DFT results

## Ag₂MnSnS₄ in I4̄2m, no. 121
DFT-PBEsol results
remark: doubtful
DOS within ~0.2 eV of EF: 0.099 states/eV per atom
electron spin polarization in an energy window around EF: 22.83 %

## Li₂CoCl₄ in Cmmm, no. 65
LDA (VWN)+U results
maximum local spin moment: 2.638 μ_B
experiment: ordered moment = 2.19 μB (for Co, in a crystal that orders only below 7 K, at 3.5 K, by neutron diffraction, on a powder)

## SnSi₅C₆ in P3m1, no. 156, (0001) biaxial strain, ε = -1.6%
HSE06@PBE results
theoretical minimum vertical band gap: 3.255 eV

## Ta₂Sn in P6₃/mmc, no. 194
DFT-PBE results
DOS within ~0.2 eV of EF: 0.823 states/eV per atom

## BaAgBi in P6₃/mmc, no. 194
PBEsol+D3(BJ) results
remark: doubtful: it includes the strain energy of another functional's geometry
ΔEf: -0.65 eV atom⁻¹

## Mg₃ZnO₄ in R3̄m, no. 166, under uniaxial strain of +1% in the [112̄0] direction, other dimensions fixed
PBE+D3(BJ) results
E_strained − E_unstrained: 0.815 meV per atom
applied uniaxial stress (σ > 0 for tension): 3.147 GPa

## Cd₂Hg₂ZnTe₅ in Imm2, no. 44
SCAN results
remark: doubtful: it includes the strain energy of another functional's geometry
ΔEf: -0.34 eV atom⁻¹

## indium (In) in Pm3̄m, no. 221
DFT-PBE results
DOS within ~0.2 eV of EF: 0.560 states/eV per atom
average Fermi velocity: 13.10 10⁵ m/s
single-crystal elastic constant C11: 73.22 GPa
single-crystal elastic constant C12: 13.97 GPa
single-crystal elastic constant C44: -5.61 GPa